| Crystal | Symmetry | Case | Method | Remark | Result | expt. |
|---|---|---|---|---|---|---|
| InN (indium nitride) | - | (11-20)-oriented surface, film thickness 5.4 Å | HSEsol | - | valence band maximum below the vacuum level 5.95 eV | - |
| fcc titanium | - | (111)-oriented surface, film thickness 14.2 Å | MEAM (force field) | - | γ_surf 2.05 J m-2 | Ti (P63/mmc): mean surface energy 1.7 J/m² |
| ScGe2SbS5 | P3m1 | sheet, 1 layer | revTPSS | doubtful | electron affinity 4.32 eV | - |
| orthorhombic HfNbN2 | #59 | (001)-oriented surface, film thickness 10.5 Å | optB88-vdW | - | DOS near EF (about ±0.2 eV) 0.384 states/eV per atom | - |
| MgO (magnesium oxide) | - | - | AM05 | - | V/N 9.6 A^3/atom | volume 9.35 Å³/atom (300 K, diffraction) |
| orthorhombic SnHfO4 | #65 | Sb substitutional on Hf (Sb(Hf)), site fraction 1/4 | DFT-r2SCAN | - | calculated largest energy gap near the Fermi level 2.068 eV; calculated occupied-unoccupied gap 0.000 eV | - |
| monoclinic HfSnS2Se2 | #6 | - | RPBE | doubtful: it includes the strain energy of another functional's geometry | E_form -0.76 eV per atom | - |
| L12 PtAu3 | - | (111)-oriented surface, film thickness 7.0 Å | DFT-PBE | - | calculated E_gap 0.00 eV | - |
| HfAl3 | C2/m | neutral Al-on-Hf antisite, 32-atom cell, Hf-rich | DFT-PBEsol | - | E_form 2.79 eV | - |
| SnGeSSe3 | - | sheet | WC | doubtful | electron affinity 5.55 eV | - |
| AlN (aluminum nitride) | - | (10-10) film, film thickness ~14 Å | PBE0@PBE | - | calculated E_gap 4.66 eV | - |
| cubic Ba2ZrTiO6 | #225 | - | PBE0 | - | calculated largest energy gap near the Fermi level 4.662 eV; calculated occupied-unoccupied gap 4.662 eV | Ba2ZrTiO6 (alloy, Pm-3m): band gap 3.3 eV (diffuse reflectance) |
| alpha-PbO | P4/nmm | sheet, 2 layers | DFT (LDA) | - | energy of cleavage 0.33 J m-2 | - |
| VSSe | P3m1 | Br substituting for Se (site 3 of 4), 25% Br | DFT-PBEsol | - | DOS near EF (about ±0.4 eV) 0.513 states/eV per atom; degree of spin polarisation around EF -12.98 %; total spin magnetic moment of the cell 1.899 μ_B; largest local magnetic moment (spin contribution) 0.592 μ_B | - |
| rhombohedral Zn2SnSiO6 | #146 | - | SevenNet-l3i5+D3(BJ) (machine-learned potential) | - | E_form -1.87 eV per atom | - |
| Y2C2IBr | Cm | sheet, 2 layers | PBE+D3(BJ) | - | mean nearest-neighbour distance 2.210 angstrom; height difference Δz between the highest and lowest atoms 16.92 angstrom; mean interlayer d-spacing 10.10 angstrom | - |